Simulation summary

## Al4AsSb3 (P3m1), +3% uniaxial strain along [0001]
DFT-r2SCAN results
lattice constant a: 4.249 Å
lattice constant c: 14.51 Å
density: 4.011 g/cm³
mean distance to the nearest neighbour: 2.609 Å
shortest distance from As to its first shell of neighbours: 2.519 Å
longest distance from As to its first shell of neighbours: 2.574 Å

## BSi2As (I-42d), under biaxial strain of -0.5% in the (100) plane
DFT-HSE06 results
theoretical smallest direct gap: 0.569 eV
energy relative to the unstrained cell: 0.609 meV/atom
mean in-plane stress, positive in tension: -1.215 GPa

## Ruddlesden-Popper Ba2ZrO4
DFT-PBEsol results
volume: 16.6 Å³ per atom
experimental value: volume = 17.16 Å³/atom (diffraction)

## Ge6SiC (P3m1), under biaxial strain of -0.75% in the (0001) plane
DFT-HSE06 results
density of states within about 0.2 eV of the Fermi level: 0.060 states/eV per atom
energy relative to the unstrained cell: 1.394 meV/atom
mean in-plane stress, positive in tension: -1.547 GPa

## Sc3TiSn2N2 (P3m1)
DFT-r2SCAN results
formation energy: -1.35 eV per atom

## Sc2ZrN2 (Immm)
r2SCAN+rVV10 results
density of states within about 0.2 eV of the Fermi level: 0.501 states/eV per atom

## RbIrSe2 (R-3m), in the KIrSe2 lattice
DFT-r2SCAN results
mean distance to the nearest neighbour: 2.706 Å
mean distance from the Rb site to its 6 nearest neighbours: 3.249 Å

## MgTiZn2 (Fm-3m)
DFT-HSE06 results
density of states within about 0.2 eV of the Fermi level: 0.392 states/eV per atom
mean Fermi velocity: 4.691 10⁵ m/s
shear modulus (Hill average): 49.58 GPa
Young's modulus (Hill average): 124.7 GPa
elastic constant C11: 123.5 GPa
elastic constant C12: 66.99 GPa

## CuAl2-type In2Cu (I4/mcm), applied [001]–[100] shear of +4.5%
DFT-r2SCAN results
mean distance to the nearest neighbour: 2.744 Å
shortest distance from Cu to its first shell of neighbours: 2.685 Å
longest distance from Cu to its first shell of neighbours: 2.854 Å

## ε-Fe, under biaxial strain of +1.5% in the (11-20) plane
DFT (LDA) results
remark: without LO-TO splitting
highest zone-center phonon: 322 cm⁻¹

## Ca2AsPS6 (R3)
MACE-MPA-0+D3(BJ) (machine-learned potential) results
volume: 23.0 Å³ per atom

## Ca2LaTaO6 (R-3)
DFT-PBEsol results
bulk modulus: 133 GPa